Computed values

Task: estimate the r2SCAN meta-GGA result for zinc aluminate spinel in Fd-3m, #227.
Answer: bandgap at 300 K computed with the r²SCAN functional 4.13 eV

Q: What does r2SCAN meta-GGA give for β-gallium(III) selenide?
A: The bandgap at 300 K computed with the r²SCAN functional is 1.37 eV.
In experiments on it, the band gap is 2.04 eV (β, 77 K, indirect, electroabsorption).

Q: What does r2SCAN meta-GGA give for Zn2PN3 in Cmc21, #36?
A: The bandgap at 300 K computed with the r²SCAN functional is 2.72 eV.
In the lab, it shows a band gap of 3.7 eV (powder, diffuse reflectance).

Task: estimate the r2SCAN meta-GGA result for arsenopyrite-type iridium pernitride.
Answer: bandgap at 300 K computed with the r²SCAN functional 0.37 eV

Q: What does r2SCAN meta-GGA give for CdZn3Se4 in P-43m?
A: The bandgap at 300 K computed with the r²SCAN functional is 1.42 eV.
In the lab, CdZn3Se4 (alloy, F-43m) shows a band gap of 2.46 eV (film, 15 K, photoluminescence).

Task: estimate the r2SCAN meta-GGA result for wurtzite gallium arsenide in P63mc, #186.
Answer: bandgap at 300 K computed with the r²SCAN functional 0.84 eV
In the lab, GaAs (phase not stated) shows a band gap of 1.4 eV (direct, absorption edge).